DFT results

Crystal	Symmetry	System	Functional	Remark	Result	measured
Na<sub>2</sub>KBO<sub>3</sub>	Pmmn, orthorhombic	Sr<sub>Na</sub>, site fraction 1/8	PET-OMat-S (machine-learned potential)	-	ΔE<sub>sub</sub> -0.3 eV	-
Rh<sub>4</sub>MgGe<sub>6</sub>	I-42m, tetragonal	N<sub>i</sub>[0], 33-atom cell, μ<sub>i</sub> = μ<sub>i</sub>(pure element)	rMS-RPBEl	doubtful: it includes the strain energy of another functional's geometry	E<sub>form</sub> 2.1 eV	-
M'-type TaLuO<sub>4</sub>	-	Au<sub>Ta</sub>, site fraction 1/4	mTASK	doubtful	calculated largest energy gap near the Fermi level 2.386 eV	-
IrHf<sub>4</sub>As	P4/mcc, tetragonal	(101) surface, film thickness 6.3 Å	MS-PBEl	-	density of electronic states g(E) within roughly 0.2 eV on either side of the Fermi level 0.905 states/eV per atom	-
Cu<sub>5</sub>RuTi<sub>6</sub>	Cm, monoclinic	Ru<sub>Cu</sub>[0] (site 3 of 3), 36-atom cell, μ<sub>i</sub> = μ<sub>i</sub>(pure element)	HSE06	doubtful: it includes the strain energy of another functional's geometry	E<sub>form</sub> -0.3 eV	-
CdZn4Te5	I-4	-	PBEsol	-	effective mass of electrons 0.08 m_0	-
Hf<sub>4</sub>C<sub>2</sub>AsTe	P-6m2, hexagonal	-	HSE06	-	density of electronic states g(E) within roughly 0.4 eV on either side of the Fermi level 0.240 states/eV per atom	-
Y3Rh2NiIn3	P-62m	-	r2SCAN	-	lattice parameter a 7.484 angstrom; length of lattice vector c 3.826 angstrom; ρ 7.835 g cm⁻³; average nearest-neighbor distance 2.809 angstrom; shortest interatomic contact 2.663 angstrom	-
Sn<sub>2</sub>VS<sub>4</sub>Se<sub>2</sub>	C2/m, monoclinic	-	r2SCAN+D3(BJ)	-	lattice parameter a 13.40 angstrom; b 3.599 angstrom; length of lattice vector c 8.765 angstrom; ρ 4.680 g cm⁻³; average nearest-neighbor distance 2.500 angstrom; ∠(a, c) of the conventional cell 105.4 degrees	-
CoPd3Si4	Pm	Au substituting for Co, 1 in 4	MACE-MPA-0 (machine-learned potential)	-	ΔE<sub>sub</sub> 1.4 eV	-
Nb<sub>3</sub>TaSe<sub>8</sub>	P-3m1, trigonal	-	rVV10	-	density of electronic states g(E) within roughly 0.4 eV on either side of the Fermi level 0.575 states/eV per atom; formation energy referenced to the P-3m1 phases of TaSe<sub>2</sub> and NbSe<sub>2</sub> -1.564 meV/atom	-
Nb5C4N	R-3m	O substituting for N, 1 in 4	r2SCAN+D3(BJ)	doubtful: it includes the strain energy of another functional's geometry	ΔE<sub>sub</sub> -1.7 eV	-
AlFe<sub>2</sub>	I4<sub>1</sub>/amd, tetragonal	(001) surface, film thickness 22.3 Å	HSE06	-	net spin moment 1.8 μB/atom	-
TaLaO<sub>4</sub>	Cmc2<sub>1</sub>, orthorhombic	-	DD-r2SCANH	-	calculated energy gap 5.6 eV	-
Al<sub>6</sub>Ni<sub>2</sub>CoRu<sub>3</sub>	I4/mmm, tetragonal	V<sub>Al</sub>[0] (14-fold site), 24 atoms per supercell	HSE06	-	density of electronic states g(E) within roughly 0.4 eV on either side of the Fermi level 0.266 states/eV per atom	-
Pt<sub>5</sub>Sc<sub>2</sub>Ge	Pbam, orthorhombic	Lu<sub>Sc</sub>, site fraction 1/8	r2SCAN+D3(BJ)	-	density of electronic states g(E) within roughly 0.4 eV on either side of the Fermi level 0.515 states/eV per atom	-
Pd4Au3In2	C2/m	-	PBEsol	-	E<sub>f</sub> -0.4 eV atom⁻¹	-
Co<sub>4</sub>Ru<sub>2</sub>Ni<sub>2</sub>Si<sub>3</sub>Ge	Pm, monoclinic	-	PET-OMat-S (machine-learned potential)	-	compression modulus 205 GPa	-
Cs4AcY3Te8	C2/m	-	MACE-MPA-0 (machine-learned potential)	-	E<sub>f</sub> -1.4 eV atom⁻¹	-
CaNiCN	-	(100) film, about 9 Å thick (on the ordered crystal's own axes), with Pb for the outermost Ca	HSE06	-	work function φ 3.8 eV	-
Ir<sub>2</sub>CoMn<sub>3</sub>Si<sub>6</sub>	C2/m, monoclinic	-	BEEF-vdW	-	E<sub>f</sub> -0.4 eV atom⁻¹	-
chalcopyrite AlLiTe<sub>2</sub>	-	Cd<sub>Al</sub>, site fraction 1/16	r2SCAN	-	ΔE<sub>sub</sub> 1.5 eV	-
Y2Sc3InN6	Pmm2	neutral Y vacancy (site 1 of 2), 24-atom cell	r2SCAN-L	doubtful: the moment doesn't fit the electron count, so bands are partly filled on this k-mesh	net spin magnetisation per cell 2.385 μB; largest on-site spin moment 0.281 μB	-
zircon VScO<sub>4</sub>	-	-	TASK	-	calculated energy gap 3.5 eV	optical gap 3.49 eV (77 K, lowest band of the luminescence excitation spectrum)
Ti4SnSiN2	P-6m2	neutral Sn-on-Ti antisite (site 2 of 2), 32-atom cell, from the pure elements	r2SCAN	-	E<sub>form</sub> 5.7 eV	-
Sr2Cu3Ga4Ge	P-4m2	Si substituting for Ga (site 1 of 3), 25% Si	PBEsol	-	density of electronic states g(E) within roughly 0.4 eV on either side of the Fermi level 0.329 states/eV per atom	-
2H-SiC	P63mc	Sn substituting for Si, 1 in 24	r2SCAN	-	median optical transition energy E<sub>med</sub> 7.777 eV	-
Sr2MgAu4In3	C222	Li substituting for Au (site 1 of 3), 1 in 12	r2SCAN+SOC	doubtful: it includes the strain energy of another functional's geometry	ΔE<sub>sub</sub> 0.2 eV	-
Ga<sub>2</sub>Pd<sub>2</sub>GdSi	Cmmm, orthorhombic	-	r2SCAN	-	net spin moment 1.2 μB/atom	-
Ga<sub>3</sub>In<sub>4</sub>Ba	P4/mmm, tetragonal	-	r2SCAN	-	lattice parameter a 4.976 angstrom; length of lattice vector c 8.296 angstrom	-
Hf<sub>5</sub>SSe<sub>9</sub>	Cm, monoclinic	-	LDA	-	calculated energy gap 0.4 eV	-
Al<sub>6</sub>As<sub>5</sub>Sb	P-4m2, tetragonal	Be<sub>Al</sub> (site 3 of 3), site fraction 1/12	HSE06	-	calculated largest energy gap near the Fermi level 1.127 eV; calculated energy gap between occupied and unoccupied states 0.000 eV	-